{"compound": "Al5Ni3CoRu", "space_group": "Amm2, #38", "method": "r2SCAN+rVV10", "calculated energy band gap [eV]": 0.00}
{"compound": "GaSc4YN6", "space_group": "C2, #5", "method": "PBEsol", "hole effective mass (harmonic mean over directions) [mₑ]": 0.382}
{"compound": "GeSn2N4", "space_group": "P2_1/m, #11", "system": "[100], [010] shear strain component = +3.6%", "method": "r2SCAN+D3(BJ)", "ΔE vs. the undeformed cell [meV per atom]": 2.149, "tangential stress [GPa]": 1.270}
{"compound": "A15 Ta3Au", "space_group": "Pm-3n", "method": "optB86b-vdW", "volume per atom [Å³ per atom]": 17.7, "experiment": "volume = 17.78 Å³/atom (diffraction)"}
{"compound": "Mo3Ti2HfN6", "space_group": "P3m1, #156", "method": "r2SCAN", "lattice parameter along the a axis [angstrom]": 2.910, "unit-cell edge length c [angstrom]": 16.72, "theoretical density [g/cm3]": 8.753, "average nearest-neighbor distance [angstrom]": 2.164}
{"compound": "Ti2LaNaO6", "space_group": "P4/mmm, #123", "method": "MACE-MPA-0 (machine-learned potential)", "bulk modulus K [GPa]": 189}
{"compound": "In8P5As3", "space_group": "Pm", "method": "PBE", "remark": "doubtful: the gap is so narrow that the bands may be crossed or inverted", "calculated lowest direct band-gap energy E_dir [eV]": 0.075}
{"compound": "ordered Ta1.5Nb1.5Sn", "space_group": "Pmm2, #25", "system": "+2% uniaxial strain parallel to [100]", "method": "PBEsol", "density of electronic states g(E) within roughly 0.2 eV on either side of the Fermi level [states/eV per atom]": 1.223, "ΔE vs. the undeformed cell [meV per atom]": 4.684, "uniaxial stress (tension positive) [GPa]": 3.728}
{"compound": "ordered Sn0.5Ge0.25Si0.25", "space_group": "P-4m2, #115", "method": "r2SCAN+rVV10", "ΔHf [eV/atom]": 0.10}
{"compound": "AlBiTiScO6", "space_group": "R3, #146", "system": "+1.6% (0001) biaxial strain", "method": "PBEsol", "out-of-plane strain ε⊥ for the (0001) orientation [%]": -1.474}
{"compound": "Ir", "method": "PBEsol", "density of electronic states g(E) within roughly 0.2 eV on either side of the Fermi level [states/eV per atom]": 0.905, "avg. Fermi velocity vF [10⁵ m/s]": 7.938, "Voigt–Reuss–Hill shear modulus [GPa]": 242.5, "VRH Young's modulus [GPa]": 603.0, "single-crystal elastic constant C11 [GPa]": 648.7, "single-crystal elastic constant C12 [GPa]": 262.4, "experiment": "shear modulus = 210 GPa (fcc, 298 K, annealed), Young's modulus = 528 GPa, C11 = 600 GPa (single crystal, 294 K), C12 = 242 GPa (fcc, 298 K)"}
{"compound": "BiLiCa", "space_group": "P4/nmm, #129", "method": "PBEsol", "remark": "without LO-TO splitting", "highest Γ-point phonon frequency [1/cm]": 356}
{"compound": "YLaO3", "space_group": "P3m1, #156", "system": "under 10 GPa", "method": "PBE", "mean high-frequency relative permittivity": 4.739}
{"compound": "Cd4As2S", "space_group": "P3m1", "system": "-1% biaxial strain in the (0001) plane", "method": "PBEsol", "out-of-plane strain ε⊥ for the (0001) orientation [%]": 0.497}
{"compound": "PtBi4", "space_group": "P4/nbm", "system": "+3.6% shear strain between [110] and [001]", "method": "PET-OMat-S (machine-learned potential)", "ΔE vs. the undeformed cell [meV per atom]": 0.937, "tangential stress [GPa]": 0.301}
{"compound": "CuCa2O2Br2", "system": "sheet, biaxial strain ε∥ = +0.8%", "method": "r2SCAN", "E_vac − EF [eV]": 5.62}